First-principles data

Calculations on In₃Cr₂Hf₃ (#71) (ferromagnetic order) with DFT (PBEsol) yield a length of lattice vector a of 4.288 Å, a lattice parameter b of 4.340 Å, a c of 16.08 Å, a density ρ of 10.92 g/cc and a mean nearest-neighbor separation of 2.809 Å. Calculations on C₄H₉NSe₃ (#19) with HSE06+D3 yield an average volume per atom of 14 Å^3/atom. With DFT (r2SCAN), we obtain for BaVS3 (Pm-3m) (at 6 GPa) (remark: doubtful) a net magnetization of 0.2 μB per atom. With DFT (r2SCAN), we obtain for Pb₃Zr₃C₄Ge₂ (#25) a theoretical bandgap energy of 0.0 eV. With DFT (r2SCAN), we obtain for MoVP₂ (#194) (at the lattice parameters of MnMoP₂) a DOS within ~0.2 eV of EF of 0.578 states/eV per atom, an isotropic shear modulus μ (Hill approximation) of 132.4 GPa, a VRH Young's modulus of 327.3 GPa, a single-crystal elastic constant C11 of 297.2 GPa, a single-crystal elastic constant C12 of 97.08 GPa and a single-crystal elastic constant C13 of 180.9 GPa. Calculations on TiHfSr₂O₆ (#123) (at 7.5 GPa) with r2SCAN+D3(BJ)-ATM yield an average volume per atom of 12 Å^3/atom. With DFT (PBEsol), we obtain for CuCoRuTi₃ (#139) a DOS within ~0.4 eV of EF of 0.933 states/eV per atom, a spin polarisation near the Fermi level of 9.64 % and a maximum local spin moment of 0.578 μ_B. With HISS, we obtain for Mn2AlB2 MAB phase (Cmmm) (-1% uniaxial strain along [001]) (remark: doubtful: the run may have ended in a false, metastable or unconverged electronic or spin state) an average volume per atom of 9 Å^3/atom. In the lab, unstrained Mn2AlB2 (Cmmm) shows a volume of 9.35 Å³/atom (diffraction).